DFT results

Compound  Space group  System  Method  Result  expt.
HfOS  P-4m2  -  PBE+D3(BJ)  ρ 6.531 g/cm³; mean NN distance 2.184 Å; unit-cell edge length a 3.653 Å; lattice parameter c 8.633 Å; avg. NN distance at the Hf site (4 neighbors) 2.184 Å  -
cubic perovskite LaTiO₃  -  -2.4% biaxial strain in the (001) plane  r2SCAN  ρ 6.581 g/cm³; mean NN distance 2.097 Å; shortest La nearest-neighbour distance 2.716 Å; longest La bond length in the first coordination shell 2.778 Å; out-of-plane strain normal to (001) 1.997 %  -
cubic ZrOS  -  +1.5% biaxial strain in the (001) plane  PBEsol  ρ 4.977 g/cm³; mean NN distance 2.245 Å; shortest O nearest-neighbour distance 2.078 Å; longest O bond length in the first coordination shell 2.092 Å; out-of-plane strain normal to (001) -1.530 %  unstrained ZrOS (cubic, P213): density 4.87 g/cm³
Ga₂AlN₃  P6₃mc  -  PBE  ρ 5.066 g/cm³; mean NN distance 1.934 Å; unit-cell edge length a 3.187 Å; lattice parameter c 15.53 Å  -
ordered Ta₀.₂Nb₀.₈  Fmmm  -  PBE  ρ 10.12 g/cm³; mean NN distance 2.863 Å; unit-cell edge length a 3.309 Å; unit cell dimension b 4.691 Å; lattice parameter c 23.36 Å; avg. NN distance at the Nb site (8 neighbors) 2.867 Å  -
Hg4S3Se  P3m1  -  r2SCAN  ρ 7.502 g/cm³; unit-cell edge length a 4.243 Å; avg. NN distance at the Hg site (4 neighbors) 2.601 Å  -
α-quartz GeO₂  -  -  PBEsol  ρ 4.251 g/cm³; mean NN distance 1.752 Å; unit-cell edge length a 4.987 Å; lattice parameter c 5.691 Å; avg. NN distance at the Ge site (4 neighbors) 1.755 Å  density 4.2797 g/cm³ (α-quartz type, 299 K, X-ray density), a = 4.987, c = 5.652 Å (alpha-quartz type, 300 K, diffraction)
HfFe6Ge6-type LuMn₆Sn₆  -  -  PBEsol  ρ 9.233 g/cm³; mean NN distance 2.716 Å; unit-cell edge length a 5.353 Å; lattice parameter c 8.818 Å; avg. NN distance at the Mn site (10 neighbors) 2.703 Å  a = 5.508, c = 8.989 Å (powder X-ray diffraction)
ordered InGa₀.₅Al₀.₅S₃  P-6m2  -  PBE  ρ 4.016 g/cm³; mean NN distance 2.461 Å; unit-cell edge length a 3.998 Å; lattice parameter c 15.50 Å; first-shell ⟨d⟩ at the S site 2.497 Å  -
InAl2B3N6  P-6m2  -  r2SCAN+D3(BJ)  ρ 2.976 g/cm³; mean NN distance 1.731 Å; unit-cell edge length a 2.998 Å; lattice parameter c 20.45 Å; avg. NN distance at the In site (3 neighbors) 1.731 Å  -
WSeTe  P-6m2  -  rev-vdW-DF2  ρ 9.428 g/cm³; mean NN distance 2.644 Å; unit-cell edge length a 3.415 Å; lattice parameter c 13.62 Å; avg. NN distance at the W site (6 neighbors) 2.644 Å  -
V₂O₅  Pmm2  -  PBEsol  ρ 4.091 g/cm³; mean NN distance 1.747 Å; unit-cell edge length a 3.553 Å; unit cell dimension b 6.985 Å; lattice parameter c 5.950 Å; first-shell ⟨d⟩ at the V site 1.899 Å  V2O5 (α, Pmmn): density 3.4 g/cm³
Mg2Au3Zn  R-3m  -  PBE  ρ 10.50 g/cm³; mean NN distance 2.749 Å; unit-cell edge length a 5.595 Å; lattice parameter c 12.34 Å; avg. NN distance at the Au site (6 neighbors) 2.736 Å  -
NbW₂MoSi₈  P2/m  -  r2SCAN  ρ 7.902 g/cm³; mean NN distance 2.618 Å; unit-cell edge length a 4.561 Å; unit cell dimension b 4.558 Å; lattice parameter c 7.898 Å; β angle of the conventional unit cell 90.03 °  -
AlNbO₄  P-4m2  -  LDA  ρ 5.359 g/cm³; mean NN distance 1.892 Å; unit-cell edge length a 3.357 Å; lattice parameter c 5.056 Å; avg. NN distance at the Al site (4 neighbors) 1.892 Å  -
NbC  P6₃/mmc  -  PBE  ρ 7.334 g/cm³; mean NN distance 2.285 Å; unit-cell edge length a 3.146 Å; lattice parameter c 5.544 Å; avg. NN distance at the Nb site (6 neighbors) 2.285 Å  NbC (Fm-3m): density 7.8 g/cm³ (298 K)
ordered Ba₀.₅Sr₀.₅As₂O₆  P2/m  -  PBE  ρ 4.857 g/cm³; mean NN distance 1.955 Å; unit-cell edge length a 4.973 Å; unit cell dimension b 8.616 Å; lattice parameter c 5.719 Å; β angle of the conventional unit cell 90.09 °  -
Hf₂ZrSiO₈  I-4m2  -  PBEsol  ρ 6.957 g/cm³; mean NN distance 1.842 Å; unit-cell edge length a 6.723 Å; lattice parameter c 6.382 Å; avg. NN distance at the Zr site (4 neighbors) 1.916 Å  -
HfZr2SiO8  I-4  -  PBEsol  ρ 6.781 g/cm³; mean NN distance 1.882 Å; unit-cell edge length a 4.940 Å; lattice parameter c 10.38 Å; avg. NN distance at the Si site (4 neighbors) 1.673 Å  -
ZrSi  Fm-3m  -  LDA  ρ 5.314 g/cm³; mean NN distance 2.652 Å; unit-cell edge length a 5.303 Å; avg. NN distance at the Si site (6 neighbors) 2.652 Å  ZrSi (phase not stated): density 5.65 g/cm³ (X-ray density)
MgAg₆Cl₈  Fm-3m  +1.6% biaxial strain in the (110) plane  PBEsol  ρ 4.914 g/cm³; mean NN distance 2.616 Å; shortest Cl nearest-neighbour distance 2.518 Å; longest Cl bond length in the first coordination shell 2.818 Å; out-of-plane strain normal to (110) -2.219 %  -
AlB₃P₄  P-6m2  -  PBE+D3(BJ)  ρ 2.169 g/cm³; mean NN distance 1.981 Å; unit-cell edge length a 3.431 Å; lattice parameter c 13.76 Å; avg. NN distance at the P site (3 neighbors) 1.981 Å  -
ordered Hf₀.₅Zr₀.₅  R-3m  at 3 GPa  PBEsol  ρ 10.50 g/cm³; mean NN distance 3.112 Å; smallest separation between any zirconium atom and another atom 3.112 Å  -
zinc-blende GaN  F-43m  +1% biaxial strain in the (001) plane  PBEsol  ρ 6.057 g/cm³; mean NN distance 1.954 Å; shortest Ga nearest-neighbour distance 1.954 Å; longest Ga bond length in the first coordination shell 1.954 Å; out-of-plane strain normal to (001) -1.103 %  unstrained GaN (zincblende, F-43m): density 6.095 g/cm³
ordered AlIn₀.₅Ga₀.₅O₃  P-6m2  -  PBEsol  ρ 5.116 g/cm³; mean NN distance 1.973 Å; unit-cell edge length a 3.245 Å; lattice parameter c 11.90 Å; avg. NN distance at the Al site (6 neighbors) 2.068 Å  -
calcite-type FeCO₃  -  spins alternating (10-10) planes  PBEsol  ρ 4.097 g/cm³; mean NN distance 1.455 Å  FeCO3 (siderite, R-3c): density 3.94 g/cm³
AlTa₂IrCo₈  Cm  -  PBE  ρ 11.82 g/cm³; mean NN distance 2.532 Å; unit-cell edge length a 8.964 Å; unit cell dimension b 5.222 Å; lattice parameter c 6.317 Å; β angle of the conventional unit cell 90.43 °  -
ZrHf₂N₄  R3m  -  PBEsol  ρ 9.097 g/cm³; mean NN distance 2.109 Å; unit-cell edge length a 6.378 Å; lattice parameter c 15.68 Å; first-shell ⟨d⟩ at the Hf site 2.169 Å  -
WAl₃  I4/mmm  -  PBE  ρ 7.200 g/cm³; mean NN distance 2.715 Å; unit-cell edge length a 3.840 Å; lattice parameter c 8.282 Å; avg. NN distance at the Al site (12 neighbors) 2.788 Å  -
rock-salt AgBr  Fm-3m  -  PBE  ρ 6.267 g/cm³; mean NN distance 2.919 Å; unit-cell edge length a 5.838 Å; avg. NN distance at the Br site (6 neighbors) 2.919 Å  density 6473 kg/m³ (cubic, 293 K), a = 5.77 Å (sodium chloride structure, 298 K)
Au₂AgIn₃Sn₆  Cm  -  PBEsol  ρ 9.006 g/cm³; mean NN distance 2.908 Å; unit-cell edge length a 18.77 Å; unit cell dimension b 4.218 Å; lattice parameter c 7.475 Å; β angle of the conventional unit cell 103.8 °  -
TaNbSe₅  I4mm  at 8 GPa  PBEsol  ρ 6.508 g/cm³; mean NN distance 2.451 Å; shortest Nb nearest-neighbour distance 2.445 Å; longest Nb bond length in the first coordination shell 2.501 Å; ΔV/V0 -37.32 %  -